K₅AgS₃ (P6̄2m), +1.5% biaxial strain in the (0001) plane by HSE06@PBE → calculated smallest direct gap 2.094 eV
RbZn₂AsSe (I4̄m2) by PET-OMAD-S+D3(BJ) (machine-learned potential) → formation energy -0.32 eV/atom
In2AlAs3 (I-4m2) by PBE+D3(BJ) → calculated smallest direct gap 0.247 eV
Sn2Si2SO7 (Cm) by LDA → mean electron effective mass 0.31 m_e
VSi (Cmmm) by PBEsol (remark: without LO-TO splitting) → highest zone-center phonon frequency 430 cm-1
RbF (F4̄3m) by WC → calculated smallest direct gap 5.207 eV; vs observed: RbF (rock salt, Fm-3m): band gap = 10.3 eV (mostly low-temperature values)
CuPt-ordered In₂PAs, +0.5% uniaxial strain along [0001] by PBE (remark: without LO-TO splitting) → highest zone-center phonon frequency 289 cm-1
hcp Mg (P6₃/mmc), +1.5% biaxial strain in the (10-10) plane by PBEsol → calculated band gap 0.00 eV; vs observed: unstrained Mg (P63/mmc): band gap = 0 eV (a metal, no gap)
CdNiFe₄O₈ (R3m), on the lattice of MgNiFe4O8 by r2SCAN → net magnetic moment 1.57 μB/atom
InAl₃N₄ (Pm) by PBE+D3 → mean electron effective mass 0.24 m_e
In₃PAs₂ (Imm2) by PBEsol → bulk modulus 59 GPa
CoTaN2 (P-6m2) by PET-OMat-S (machine-learned potential) (remark: without LO-TO splitting) → highest zone-center phonon frequency 612 cm-1
W₄S₅Se₃ (Cm), Cm order with 50% unlike pairs by PBE → calculated band gap 0.95 eV
In₂AlSbAs₂ (I4̄m2), -3% biaxial strain in the (001) plane, other dimensions held by PET-OMat-S (machine-learned potential) → lowest optical phonon at the zone centre (negative if imaginary) 35.36 cm⁻¹
hexagonal YPdAl (P-62m) by PBEsol → volume 19.4 Å³/atom
SnGeTe₂ (R3̄m), +3.6% biaxial strain in the (0001) plane by PBEsol → lattice constant a 4.462 Å, lattice constant c 20.40 Å, density 6.322 g/cm³, mean distance to the nearest neighbour 3.054 Å, shortest distance from Sn to its first shell of neighbours 3.154 Å, longest distance from Sn to its first shell of neighbours 3.156 Å
GaB₂N₂Sb (Cm), at 8 GPa by rVV10 → lattice constant a 6.696 Å, lattice constant b 5.938 Å, lattice constant c 5.082 Å, density 4.548 g/cm³, mean distance to the nearest neighbour 1.603 Å, shortest distance from Ga to its first shell of neighbours 2.029 Å
Ga4AlAs4Sb (Imm2), -3.6% uniaxial strain along [001] by GFN1-xTB (tight binding) → energy relative to the unstrained cell 4.353 meV/atom, uniaxial stress, positive in tension -1.498 GPa
SnSi3O8 (C2), +2% biaxial strain in the (001) plane by HSE06@PBE → calculated band gap 5.24 eV
LuInGa₂O₆ (R3) by MACE-MPA-0 (machine-learned potential) → formation energy -2.35 eV/atom
GaAl₃As₄ (P2/m), +1% biaxial strain in the (100) plane by SevenNet-l3i5 (machine-learned potential) → volume 19.1 Å³/atom
CsCuCl₃ (C222₁), +0.5% biaxial strain in the (001) plane by PBEsol → calculated band gap 0.37 eV; vs observed: CsCuCl3 (perovskite): optical gap = 2.2 eV (film, direct, UV-Vis Tauc plot)
Sc₄YB₂N₇ (Cm) by PET-OMat-S (machine-learned potential) (remark: without LO-TO splitting) → highest zone-center phonon frequency 1401 cm-1
NbO2 (C2/m), -4.5% uniaxial strain along [001] by PBE (remark: doubtful: the average over energy may be far from the value at the Fermi level itself, and can even change the other way) → density of states within about 0.4 eV of the Fermi level 0.320 states/eV per atom
chalcopyrite AgAlSe₂, +1.5% biaxial strain in the (110) plane by PBE → energy relative to the unstrained cell 2.930 meV/atom, mean in-plane stress, positive in tension 1.246 GPa
Cs2AuInI6 (P4/mmm) by PBE → volume 43.2 Å³/atom
VSnS₂Se₂ (P3m1), on the lattice of NbSnS2Se2 by rev-vdW-DF2 → net magnetic moment 0.17 μB/atom
TiMoCoAl₅ (P4/mmm) by SevenNet-l3i5 (machine-learned potential) (remark: without LO-TO splitting) → highest zone-center phonon frequency 373 cm-1
PbHfO₃ (I4/m) by HSE06 → calculated band gap 3.45 eV; vs observed: PbHfO3 (perovskite, Pbam): band gap = 3.4 eV (optical measurement)
Ni2RuCuAl2 (P-4m2), at 20 GPa by SevenNet-l3i5 (machine-learned potential) (remark: doubtful: it relaxed to a cell whose proportions differ from the given one's by over 8%) → volume 13.2 Å³/atom
Si₂CN₄ (Aea2), +1.2% biaxial strain in the (001) plane by PBEsol → calculated smallest direct gap 4.293 eV
InGa₃P₃As (P3m1) by PBEsol → lattice constant a 3.948 Å, lattice constant c 13.05 Å, density 4.637 g/cm³, mean distance to the nearest neighbour 2.394 Å